Calculated properties

With r2SCAN meta-GGA, we obtain for PbFCl-type calcium chloride fluoride a K0 of 56 GPa.
Calculations on CdGaAlS4 (space group I-4) with r²SCAN+rVV10 yield a K0 of 46 GPa.
With r2SCAN meta-GGA, we obtain for CoNi₄ (space group I4/mmm) a K0 of 223 GPa.
With r2SCAN meta-GGA, we obtain for NaCaP (space group F4̄3m) a K0 of 40 GPa.
With r2SCAN meta-GGA, we obtain for PbMn₂F₆ (space group P3̄1m) a K0 of 67 GPa.
With r2SCAN meta-GGA, we obtain for Fe5Ga (space group C2/m) a K0 of 164 GPa.
With r2SCAN meta-GGA, we obtain for pyrochlore yttrium hafnate (space group Fd3̄m) a K0 of 182 GPa.
Calculations on Sr4Zr3O10 (space group I4/mmm) with r2SCAN meta-GGA yield a K0 of 147 GPa.
With r²SCAN+U, we obtain for Fe₆Ti₄O₁₅ (space group P1̄) a K0 of 191 GPa.
With r²SCAN+U+rVV10, we obtain for AgTiF₆ (space group P1̄) a K0 of 32 GPa.
Calculations on Ga₃TiN₄ (space group Pm3̄m) with r2SCAN meta-GGA yield a K0 of 236 GPa.
Calculations on Al₂V₂O₇ (space group C2/c) with r²SCAN+U yield a K0 of 137 GPa.
Calculations on TaReSi (space group Ima2) with r2SCAN meta-GGA yield a K0 of 274 GPa.
With r²SCAN+rVV10, we obtain for defect chalcopyrite cadmium gallium selenide a K0 of 41 GPa. When it is measured, the bulk modulus is 41.5 GPa (experimental value quoted from Grzechnik et al.).
With r²SCAN+rVV10, we obtain for Cu₂Al₂Se₃S (space group C2) a K0 of 79 GPa.
Calculations on ZnBe₃Se₄ (space group I4̄2m) with r2SCAN meta-GGA yield a K0 of 76 GPa.
With r2SCAN meta-GGA, we obtain for Hf₃AsN (space group Cmcm) a K0 of 183 GPa.
Calculations on Co₈H (space group R3̄m) with r2SCAN meta-GGA yield a K0 of 205 GPa.
Calculations on NdNiSn (space group Pnma) with r2SCAN meta-GGA yield a K0 of 85 GPa.
With r2SCAN meta-GGA, we obtain for YMnB₄ (space group Pbam) a K0 of 189 GPa.
Calculations on Si₂BP (space group I2₁2₁2₁) with r2SCAN meta-GGA yield a K0 of 123 GPa.
Calculations on ScAl3N4 (space group Cm) with r2SCAN meta-GGA yield a K0 of 187 GPa.
Calculations on SrTe₃O₈ (space group P4₂/m) with r2SCAN meta-GGA yield a K0 of 97 GPa.
With r2SCAN meta-GGA, we obtain for Zr₂PbC MAX phase a K0 of 125 GPa.